DFT results

## Cs3NbS3Te (R3m, rhombohedral)
r2SCAN+rVV10 results
calculated least direct gap with spin-orbit coupling: 2.38 eV

## As2Ba6BiBr3 (C2/m, monoclinic)
r2SCAN+rVV10 results
calculated least direct gap with spin-orbit coupling: 0.63 eV

## BiMoO6Y (P-31c, trigonal)
r2SCAN results
calculated least direct gap with spin-orbit coupling: 1.53 eV

## C3Sr3Te (P-6m2, hexagonal)
r2SCAN results
calculated least direct gap with spin-orbit coupling: 1.78 eV

## C2H5O3Re (P2_1/c, monoclinic)
r2SCAN+rVV10 results
calculated least direct gap with spin-orbit coupling: 3.99 eV

## BrINbO (C2, monoclinic)
r2SCAN+rVV10 results
calculated least direct gap with spin-orbit coupling: 1.12 eV

## cubic double perovskite InO6SbSr2
r2SCAN results
calculated least direct gap with spin-orbit coupling: 2.24 eV
observed: InO6SbSr2 (P21/c): optical gap = 4.0 eV (roughly, leaving aside a weak absorption at lower energies, at room temperature, by diffuse reflectance, on a powder)

## H2O10S2U (P2_1/c, monoclinic)
r2SCAN results
calculated least direct gap with spin-orbit coupling: 2.46 eV